DFT results

DFT-PBEsol gives trigonal ordered Cd₀.₂₅Zn₀.₇₅S₀.₇₅Te₀.₂₅ (P3m1) an enthalpy of formation of -0.60 eV atom⁻¹.
DFT-PBEsol predicts that Ni2GeSi (Pmc21) has an enthalpy of formation of -0.47 eV atom⁻¹.
AM05 predicts that monoclinic ordered InP₀.₂₅As₀.₇₅ (Cm) (remark: doubtful: it includes the strain energy of another functional's geometry) has an enthalpy of formation of -0.20 eV atom⁻¹.
DFT-PBE predicts that wurtzite ZnTe (P63mc) has an enthalpy of formation of -0.46 eV atom⁻¹. Measurements on ZnTe (F-43m) find a formation enthalpy of -119.2 kJ/mol (experimental value from handbooks).
LAK predicts that orthorhombic IrCu₂Al₃ (Fmm2) (remark: doubtful: it includes the strain energy of another functional's geometry) has an enthalpy of formation of -0.24 eV atom⁻¹.
DFT-PBE predicts that orthorhombic V₉TlGe₂ (Pmmm) has an enthalpy of formation of -0.10 eV atom⁻¹.
MS2 gives tetragonal Li₂PbSbBi (P4mm) an enthalpy of formation of -0.09 eV atom⁻¹.
DFT-PBE predicts that cubic Li₂ScInI₆ (Fm-3m) has an enthalpy of formation of -0.89 eV atom⁻¹.
PBE+U predicts that monoclinic NaNiGe₂O₆ (C2/c) has an enthalpy of formation of -1.81 eV atom⁻¹.
WC gives orthorhombic ordered Cd₀.₈Hg₀.₂S (Imm2) (remark: doubtful: it includes the strain energy of another functional's geometry) an enthalpy of formation of -0.55 eV atom⁻¹.
DFT (r2SCAN) predicts that AlSb (F-43m) has an enthalpy of formation of -0.26 eV atom⁻¹. Experiment gives AlSb (F-43m) a formation enthalpy of -50.4 kJ/mol.
DFT (r2SCAN) predicts that LuMg3 (Pm-3m) (remark: doubtful: it includes the strain energy of another functional's geometry) has an enthalpy of formation of -0.02 eV atom⁻¹.